DFT results

| compound | symmetry | system | observed | theory | remark | result |
|---|---|---|---|---|---|---|
| Nb₃Ti₂N₅ | R3̄m | +1% biaxial strain in the (11-20) plane | - | MACE-MPA-0 (machine-learned potential) | - | total energy per atom referenced to zero strain 2.810 meV per atom; ⟨σ∥⟩ (tension positive) 4.293 GPa |
| YCs₂AsSe | P6̄m2 | -1% biaxial strain in the (0001) plane | - | PBE0 | doubtful: the step to a band edge, which was taken from another method's bands, may not hold here | calculated VBM–CBM gap 1.18 eV |
| TiHf₃Se₈ | - | ultrathin sheet, +0.5% uniaxial strain in its plane, at right angles to a shortest lattice vector | - | GGA-PBE | doubtful: the gap is so narrow that the bands may be inverted | hole conductivity effective mass (directional harmonic mean) 0.150 m_0 |
| NbZrHfN₃ | P3m1 | +1.2% biaxial strain in the (10-10) plane | - | r²SCAN | - | DOS within ~0.4 eV of EF 0.380 states/eV per atom |
| Ge₉Si | R3m | -3.6% biaxial strain in the (0001) plane, other dimensions held | - | PET-OMAD-S (machine-learned potential) | - | total energy per atom referenced to zero strain 33.30 meV per atom; ⟨σ∥⟩ (tension positive) -7.141 GPa |
| Be₅CdS₃Te₃ | P3m1 | - | - | LDA | - | calculated density 4.591 g/cm3; mean nearest-neighbor separation 2.224 Å; unit-cell edge length a 3.748 Å; unit cell dimension c 18.92 Å; average of the 4 shortest interatomic distances from the Be site 2.266 Å |
| PtAu | P-6m2 | - | - | PET-OMat-S (machine-learned potential) | - | volume per atom 16.7 Å³ per atom |
| Cd₅Se₂Te₃ | I4̄m2 | at 2 GPa | - | GGA-PBE | - | volume per atom 32.0 Å³ per atom |
| Ba4GaTaO8 | C2/m | +2.4% uniaxial strain along [100] | - | HSE06@PBE | - | calculated minimum direct band gap 5.006 eV |
| C | R-3 | - | - | GFN1-xTB (tight binding) | - | minimum optical phonon frequency ω_min at the Γ point (imaginary modes negative) 755.2 1/cm |
| Ni₂CuO₄ | Fd3̄m | - | - | WC | - | net spin moment 0.11 μ_B/atom |
| Na₂HOI | Pnma | - | - | B3LYP | - | calculated VBM–CBM gap 4.91 eV |
| NaBiS2 | R-3m | - | NaBiS2 (alloy, Fm-3m): band gap = 1.4 eV (nanostructure, optical absorption) | GGA-PBE | - | calculated VBM–CBM gap 1.45 eV |
| fluorite-type CuAl₂ | Fm3̄m | - | - | PBE+D3(BJ) | - | DOS within ~0.2 eV of EF 0.279 states/eV per atom; ⟨vF⟩ 11.47 10⁵ m/s |
| SnAu₄Mg | F4̄3m | - | - | GGA-PBE | - | DOS within ~0.2 eV of EF 0.363 states/eV per atom |
| HAlO₂ | Pmmn | - | - | r²SCAN+D3(BJ) | - | calculated VBM–CBM gap 5.85 eV |
| NbTaP₂ | Pmm2 | -1% uniaxial strain along [100] | - | PET-OMat-S (machine-learned potential) | - | volume per atom 16.0 Å³ per atom |
| rock-salt NaCl | Fm3̄m | - | volume = 21.99 Å³/atom (293 K, diffraction) | GGA-PBE | - | volume per atom 22.9 Å³ per atom |
| inverse trirutile WCr₂O₆ | - | spins alternating (100) planes | - | RPBE | - | net spin moment 0.00 μ_B/atom |
| Ti₂ZrHfSi₄ | Pmmm | - | - | PET-OMAD-S (machine-learned potential) | - | minimum optical phonon frequency ω_min at the Γ point (imaginary modes negative) -26.74 1/cm |
| Ruddlesden-Popper Sr2HfO4 | I4/mmm | - | - | GW (G0W0 from PBE) | - | calculated minimum direct band gap 5.551 eV |
| Ga₃PAs₂ | Cm | +1% uniaxial strain along [010] | - | GFN1-xTB (tight binding) | without LO-TO splitting | highest phonon wavenumber at q = 0 (without LO–TO splitting) 309 1/cm |
| Ta2TiCrO8 | Imm2 | - | - | PET-OMat-S (machine-learned potential) | - | minimum optical phonon frequency ω_min at the Γ point (imaginary modes negative) 103.3 1/cm |
| Mg₂STe | P3m1 | - | - | WC | - | calculated VBM–CBM gap 1.39 eV |
| GaPdLi₂ | F4̄3m | - | - | MS2 | - | DOS within ~0.2 eV of EF 0.357 states/eV per atom; ⟨vF⟩ 8.715 10⁵ m/s |
| PbCsFBr₂ | P4/mmm | - | - | SevenNet-l3i5 (machine-learned potential) | - | volume per atom 36.0 Å³ per atom |
| Co₃RuSi₈ | R3̄m | +2.4% uniaxial strain along [1-100] | - | PET-OMat-S (machine-learned potential) | - | total energy per atom referenced to zero strain 2.943 meV per atom; stress along the uniaxial loading direction (positive for tension) 2.835 GPa |
| SnTl₂Cl₆ | Fm3̄m | at 1 GPa | - | RPBE | - | electron band mass 0.41 m_0 |
| CoMo | P6̄m2 | on the lattice of MoRu | - | GGA-PBEsol | - | mean nearest-neighbor separation 2.709 Å; average of the 12 shortest interatomic distances from the Co site 2.724 Å |
| Bi₂Sn₃ | P3̄m1 | on the lattice of Pb3Bi2 | - | GGA-PBE | - | minimum optical phonon frequency ω_min at the Γ point (imaginary modes negative) 30.39 1/cm |
| 4H-SiC | P63mc | - | SiC (3C, F-43m): smallest direct gap = 6.0 eV (298 K) | AM05 | - | calculated minimum direct band gap 3.246 eV |
| Hf₂GeSiO₈ | I4̄m2 | - | - | r²SCAN | - | calculated VBM–CBM gap 5.69 eV |